Simulation summary

At the PBE level, Ba in Im-3m shows a mean atomic volume of 63.6 Å³/atom. In the lab, it shows a volume of 62.50 Å³/atom (5 K, diffraction).